r2SCAN+rVV10 gives C4H3N3O4Zn [Pca21] an average volume per atom of 11.3 Å3/atom. In the lab, it shows a volume of 11.68 Å³/atom (123 K, diffraction).

r2SCAN predicts that Pt7Cu3 [C2/m] has an average volume per atom of 14.3 Å3/atom.

r2SCAN gives Ba2GaSi3 [Fmmm] an average volume per atom of 25.8 Å3/atom.

r2SCAN predicts that TaNb5Ir2 [P-4m2] has an average volume per atom of 17.1 Å3/atom.

r2SCAN predicts that TiNb12In3 [Pmmm] has an average volume per atom of 18.5 Å3/atom.

r2SCAN+rVV10 predicts that Mn2TaTe3 [P21/m] has an average volume per atom of 25.4 Å3/atom.

r2SCAN predicts that FePS [Pmn21] has an average volume per atom of 13.4 Å3/atom.

r2SCAN+rVV10 predicts that C14H12Cl2N2 [P21/c] has an average volume per atom of 10.0 Å3/atom.

r2SCAN+U gives TlMn2O4 [C2/c] an average volume per atom of 12.7 Å3/atom.

r2SCAN gives Sc3Zr3RuBi2 [P-62m] an average volume per atom of 22.4 Å3/atom.

r2SCAN gives HfZr3Au2 [P4mm] an average volume per atom of 20.9 Å3/atom.

r2SCAN predicts that LaAm4O(BO3)3 [Cm] has an average volume per atom of 14.5 Å3/atom.

r2SCAN predicts that Zr2Fe2Ge2C [C2/m] has an average volume per atom of 14.7 Å3/atom.

r2SCAN+rVV10 gives Ti2F13 [P-1] an average volume per atom of 13.8 Å3/atom.

r2SCAN gives BaCo2Ga3 [Cmcm] an average volume per atom of 18.0 Å3/atom.

r2SCAN predicts that Y3SeS2 [Immm] has an average volume per atom of 22.0 Å3/atom.

r2SCAN gives YCu2ScO4 [P-3m1] an average volume per atom of 14.0 Å3/atom.

r2SCAN+rVV10 gives NaGaSn2Cl6 [R3] an average volume per atom of 28.3 Å3/atom.

r2SCAN predicts that Ba3Ga(BO3)3 [R-3] has an average volume per atom of 13.1 Å3/atom.

r2SCAN+U predicts that Na3Co2MnO6 [C2/m] has an average volume per atom of 9.8 Å3/atom.

r2SCAN+U+rVV10 predicts that CsCo2InCl8 [R-3] has an average volume per atom of 26.1 Å3/atom.

r2SCAN+U+rVV10 predicts that Rb3VBr6 [P21/c] has an average volume per atom of 35.0 Å3/atom.

r2SCAN gives La3Ni4P4 [Immm] an average volume per atom of 17.3 Å3/atom.

r2SCAN predicts that Hf3ZrNi2 [Fmm2] has an average volume per atom of 17.9 Å3/atom.

r2SCAN gives RbAuF6 [R-3m] an average volume per atom of 16.5 Å3/atom.

r2SCAN gives Mg2Zn6Ga [P-3m1] an average volume per atom of 16.3 Å3/atom.

r2SCAN+rVV10 predicts that Br2F5 [P-1] has an average volume per atom of 16.8 Å3/atom.

r2SCAN predicts that Sr3Ir2Zn3 [Cmcm] has an average volume per atom of 24.2 Å3/atom.

r2SCAN predicts that CrFeRuSi [F-43m] has an average volume per atom of 11.8 Å3/atom.

r2SCAN gives Ca2Pd2Au3 [C2/m] an average volume per atom of 20.2 Å3/atom.

r2SCAN+rVV10 gives tellurium (Te) [R-3m] an average volume per atom of 31.9 Å3/atom. Experimentally, Te (P3121) has a volume of 34.00 Å³/atom (diffraction).

r2SCAN predicts that CuCdF5 [P-1] has an average volume per atom of 13.1 Å3/atom.